Formula & Space group & System & Method & Remark & Result & experiment \\
\hline
yttrium copper sulfide (YCu5S4) & P-3m1 & - & r2SCAN+rVV10 & - & volume 16.8 Å³/atom & - \\
NaFe4In2SbO12 & P21/c & (001) face & r2SCAN+U & may be polar & surface energy 1.35 J/m2 & - \\
indium tin oxide (In2SnO4) & P21/c & - & r2SCAN+rVV10 & - & volume 14.9 Å³/atom & - \\
molybdenum chromium boride (MoCrB4) & R3m & - & linear response in r2SCAN & - & electron-phonon coupling λ in r2SCAN 0.33 & - \\
scandium titanium nitride (Sc3Ti4N8) & I4/mmm & - & r2SCAN & - & shear modulus 181 GPa; Young's modulus 431 GPa & - \\
Sr2SeO5 & C2/m & no spin & r2SCAN & - & formation energy -2.03 eV/atom & - \\
Si2O3I2 & C2 & - & HSE06 & - & calculated band gap 5.32 eV & - \\
MoGa2B & P2/c & - & r2SCAN & - & density 7.00 g/cm³; energy above competing phases 41 meV/atom; cohesive energy 4.61 eV/atom; states at Fermi level 0.25 per eV per atom & - \\
BiNi2ScO6 & Pmc21 & - & r2SCAN+U & - & volume 10.6 Å³/atom & - \\
CsPbBSe3 & P213 & - & r2SCAN+rVV10 & - & magnetic moment 0.00 μB/atom & - \\
gold ruthenium telluride (Au2RuTe3) & C2/c & no spin & r2SCAN+rVV10 & - & calculated band gap 0.00 eV & - \\
lanthanum iron carbide (LaFeC2) & Cc & - & r2SCAN & - & density 6.50 g/cm³; energy above competing phases 41 meV/atom; cohesive energy 6.16 eV/atom; states at Fermi level 0.05 per eV per atom & - \\
nickel chromium sulfide (NiCr2S4) & C2/m & - & r2SCAN & - & largest atomic moment 2.62 μB; magnetisation 0.00 T & ordered moment = 1.57 μB (for Cr, 1.8 K, powder neutron diffraction) \\
Ca2CoSn5 & I-42d & - & r2SCAN & - & density 5.53 g/cm³; energy above competing phases 219 meV/atom; cohesive energy 3.34 eV/atom; states at Fermi level 0.26 per eV per atom & - \\
LiCr2NbVO8 & Cc & - & r2SCAN+U & - & shear modulus 62 GPa; Young's modulus 156 GPa & - \\
B2 ScAl & Pm-3m & - & r2SCAN & - & bulk modulus 82 GPa & - \\